Simulation summary

Bi<sub>2</sub>Se<sub>2</sub>Te, neutral Se antisite on the Te site (Se<sub>Te</sub>) in a sheet, calculated in a cell of 35 atoms by rSCAN -> conduction band minimum below the vacuum level 4.98 eV
altaite (PbTe), (110) face, 4.6 Å thick by r2SCAN+rVV10 -> conduction band minimum below the vacuum level 3.54 eV; vs measured: PbTe (Fm-3m): electron affinity 4.6 eV (photoemission)
GaAl<sub>2</sub>P<sub>3</sub>(010) (Cc), 11.7 Å thick by PBE -> conduction band minimum below the vacuum level 4.39 eV
As<sub>2</sub>Se<sub>3</sub>, neutral Se antisite on the As site (Se<sub>As</sub>) in a sheet, calculated in a cell of 30 atoms by PBEsol (remark: doubtful) -> conduction band minimum below the vacuum level 4.56 eV